r²SCAN+SOC predicts that alpha-molybdenum diboride has a V/N of 8.7 Å³/atom. As measured, it has a volume of 8.14 Å³/atom (diffraction).

GGA-PBEsol predicts that tetragonal La2O2Te (lanthanum oxytelluride) in I4/mmm, #139 has a V/N of 21.6 Å³/atom. In experiments on La2O2Te (I4/mmm), the volume is 22.13 Å³/atom (diffraction).

r²SCAN predicts that tetragonal Ta2WCu in P4/mmm, #123 has a V/N of 15.9 Å³/atom.

PET-OMAD-S (machine-learned potential) gives B3 aluminum phosphide (external pressure of 3 GPa) a V/N of 19.8 Å³/atom.

GGA-PBEsol predicts that rhombohedral In2PN in R3m, #160 has a V/N of 20.1 Å³/atom.

PET-OMAD-S (machine-learned potential) predicts that A-type yttrium oxide has a V/N of 13.2 Å³/atom. In experiments on Y2O3 (Ia-3), the volume is 14.87 Å³/atom (diffraction).

r²SCAN predicts that c-boron nitride has a V/N of 5.9 Å³/atom. In the lab, it shows a volume of 5.91 Å³/atom (diffraction).

PET-MAD-S 1.6 (machine-learned potential) predicts that trigonal Hf2ZrC3 in P-3m1, #164 has a V/N of 12.7 Å³/atom.

BLYP gives tetragonal Hf2Ge in I4/mcm, #140 a V/N of 20.2 Å³/atom.

MACE-MPA-0 (machine-learned potential) gives ZrNbSi in P3m1 a V/N of 19.4 Å³/atom.

PET-OMat-S (machine-learned potential) gives cubic perovskite CsHgF3 a V/N of 20.4 Å³/atom. Measurements on it find a volume of 19.09 Å³/atom (diffraction).

GGA-PBEsol predicts that cubic BeO (beryllium oxide) in F-43m, #216 has a V/N of 6.8 Å³/atom. Measurements on BeO (P63mc) find a volume of 6.90 Å³/atom (diffraction).